compound  symmetry  system  theory  remark  result  measured
orthorhombic Ti₃Mo₃Si₄  Amm2  -  GAM  -  D(E) averaged from about 0.2 eV below to about 0.2 eV above EF 0.737 states/eV per atom  -
tetragonal BaMnGe  P4/nmm  pressure: 1 GPa  SevenNet-l3i5 (machine-learned potential)  doubtful: it relaxed to a cell whose proportions differ from the given one's by over 8%  average volume per atom 28 Å³/atom  BaMnGe (P4/nmm) at ambient pressure: volume = 26.73 Å³/atom (diffraction)
monoclinic HgSb₂Se₂Cl₂  C2/m  +2.4% (001) biaxial strain  GGA-PBEsol  without LO-TO splitting  ω_max(Γ) 201 cm^-1  -
tetragonal InB₄P₃As₂  I-4m2  -  GFN1-xTB (tight binding)  -  average volume per atom 15 Å³/atom  -
tetragonal Ba₂AlO₃Br  P4/nmm  -  GGA-PBEsol  without LO-TO splitting  ω_max(Γ) 689 cm^-1  -
CuSe  Pmmn  -  LDA  doubtful  avg. Fermi velocity vF 5.102 10⁵ m/s  -
cubic HfAu₂Al  Fm-3m  -  N12  -  D(E) averaged from about 0.2 eV below to about 0.2 eV above EF 0.307 states/eV per atom; avg. Fermi velocity vF 7.916 10⁵ m/s  -
orthorhombic GeTe₂  Fdd2  +1.5% (001) biaxial strain  GGA-PBEsol  -  average volume per atom 36 Å³/atom  -